[PBEsol] InAlO3 (space group R3), +2.25% biaxial strain in the (0001) plane, other dimensions held: mean electron effective mass = 0.25 electron masses
[PBEsol] trigonal palladium ditelluride (space group P-3m1), -2% uniaxial strain along [1-100]: lowest optical phonon at the zone centre (negative if imaginary) = 75.18 cm⁻¹
[PBE] spinel cadmium aluminum selenide: calculated band gap = 1.24 eV [expt.: CdAl2Se4 (I-4): band gap 3.08 eV (13 K, optical energy gap)]
[rev-vdW-DF2] tetragonal O2Sc2Se (space group I4/mmm), at 5 GPa: mean electron effective mass = 3.39 electron masses
[LDA] trigonal Al2B3GaN6 (space group P3m1), at 6 GPa: density of states within about 0.4 eV of the Fermi level = 0.037 states/eV per atom
[PBEsol] Pb2HfTiO6 (space group R3m): density = 9.286 g/cm³, mean distance to the nearest neighbour = 2.057 Å, lattice constant a = 5.689 Å, lattice constant c = 14.11 Å, shortest distance from Pb to another atom = 2.465 Å
[PBE] monoclinic O5SbTa (space group P2/m): calculated smallest direct gap = 1.238 eV
[PBEsol] rhombohedral Cu2O24P6TeTi3 (space group R3), -1.5% biaxial strain in the (0001) plane: calculated smallest direct gap = 0.624 eV
[PBE+D3(BJ)] monoclinic ordered Al2Se1.5Te1.5 (space group P2/m), +0.5% biaxial strain in the (001) plane: volume = 24.2 Å³ per atom
[PBE] hexagonal GeReTi (space group P-62m): calculated band gap = 0.00 eV
[PBE+D3(BJ)] trigonal ordered SnS1.25Se0.75 (space group P3m1), -3% biaxial strain in the (0001) plane: volume = 22.7 Å³ per atom
[SevenNet-0 (machine-learned potential)] W2TaN3 (space group Immm): highest zone-centre vibration of the computed cell = 658.1 cm⁻¹
[PBEsol] CuPt-ordered In0.5Ga0.5As: volume = 25.5 Å³ per atom
[PBEsol] orthorhombic Al3AsNP (space group Imm2): formation energy = -0.58 eV per atom
[optB88-vdW] indium antimonide-I: formation energy = -0.10 eV per atom [expt.: formation enthalpy -30.5 kJ/mol, or -0.158 eV/atom (zincblende, 300 K)]
[PBEsol] orthorhombic ordered W0.5Mo0.5O3 (space group Pmm2), -2% biaxial strain in the (010) plane: lattice constant a = 3.694 Å, lattice constant b = 7.550 Å, lattice constant c = 3.866 Å, density = 5.787 g/cm³, mean distance to the nearest neighbour = 1.814 Å, shortest distance from Mo to its first shell of neighbours = 1.722 Å
[PBE] rhombohedral O6PbSnSrTi (space group R3m), -1.5% uniaxial strain along [0001]: lattice constant a = 5.723 Å, lattice constant c = 13.86 Å, density = 7.064 g/cm³, mean distance to the nearest neighbour = 2.135 Å, shortest distance from Sr to its first shell of neighbours = 2.793 Å, longest distance from Sr to its first shell of neighbours = 2.887 Å
[LDA] Pd5CaSe (space group P4/mmm): density of states within about 0.2 eV of the Fermi level = 0.353 states/eV per atom
[PBEsol] tetragonal ordered MgS0.8Te0.2 (space group I-4m2): volume = 24.4 Å³ per atom
[HSE06@PBE] monoclinic BeGa2O4 (space group P21/m): calculated smallest direct gap = 4.549 eV
[PET-OMAD-S (machine-learned potential)] Ta2CP (space group P63/mmc): volume = 13.3 Å³ per atom
[r²SCAN] ilmenite-type MnGeO3 (space group R-3), -2.4% uniaxial strain along [0001]: largest spin moment on one atom = 4.503 μB, energy relative to the unstrained cell = 4.162 meV/atom, uniaxial stress, positive in tension = -5.154 GPa [expt.: unstrained MnGeO3 (R-3): ordered moment 4.6 μB (for Mn, 4.2 K, time-of-flight neutron powder diffraction)]
[GFN1-xTB (tight binding)] wurtzite copper(I) iodide, +3% uniaxial strain along [0001], other dimensions held: energy relative to the unstrained cell = 7.313 meV/atom, uniaxial stress, positive in tension = 2.585 GPa
[LDA] orthorhombic B2CoFe (space group Pmn21): density of states within about 0.2 eV of the Fermi level = 0.656 states/eV per atom, spin polarisation near the Fermi level = -67.45 %, largest spin moment on one atom = 1.039 μB
[PBE+U] HgCoV3O10 (space group C2/m): volume = 16.0 Å³ per atom
[PET-OMAD-S (machine-learned potential)] hexagonal Ag2Bi (space group P6/mmm) (remark: without LO-TO splitting): highest zone-center phonon frequency = 156 cm⁻¹
[SevenNet-0 (machine-learned potential)] orthorhombic MgO4SiZn (space group Imma), +2.4% uniaxial strain along [001]: volume = 10.0 Å³ per atom
[rev-vdW-DF2] monoclinic ordered MoSe1.75Te0.25 (space group Cm), -1% uniaxial strain along [001] (remark: doubtful): mean electron effective mass = 0.57 electron masses
[PBEsol] monoclinic Mn3SSe2 (space group C2/m), +1.5% biaxial strain in the (010) plane: largest spin moment on one atom = 4.097 μB, energy relative to the unstrained cell = 3.218 meV/atom, mean in-plane stress, positive in tension = 2.013 GPa
[PBEsol] Ga3P2As (space group P3m1), +5.4% shear strain between [1-100] and [0001]: hole mass (harmonic mean over directions) = 0.168 m_e, energy relative to the unstrained cell = 8.683 meV/atom, shear stress = 2.491 GPa
[PBE] RuPtNi2Ge4 (space group Pm), -1.2% biaxial strain in the (001) plane: calculated band gap = 0.00 eV
[r²SCAN] D022 vanadium trialuminide: volume = 14.4 Å³ per atom